Compound, Space group, experimental value, Method, Volume [Å³/atom]
Zr2CBr2, P-3m1, -, r²SCAN, 20.8
rhombohedral Mo16GdO44, R-3, -, r²SCAN, 15.3
rhombohedral BiGdTe3, R-3m, -, r2SCAN+rVV10, 35.3
tetragonal Mn4SrO8, I4/m, -, r²SCAN, 10.5
orthorhombic InScN2, Pmma, -, r²SCAN, 14.1
rhombohedral Zr4ScS8, R-3m, -, r²SCAN, 21.4
orthorhombic strontium zirconate, Pnma, volume = 13.79 Å³/atom (diffraction), r2SCAN+rVV10, 13.8
tetragonal Mg2La2GeO7, P-421m, -, r²SCAN, 14.3